DFT results

* Mo$_{2}$IrCo$_{2}$Pt$_{3}$ (space group Pmm2, no. 25): PBEsol net spin moment 0.43 μ_B/atom
* scheelite-type LuVO$_{4}$ (space group I4$_{1}$/a, no. 88), +2.25% shear strain between [001] and [100]: B3LYP theoretical band gap 4.38 eV [measured: unstrained LuVO4 (I41/amd): band gap = 3.87 eV (luminescence excitation spectra)]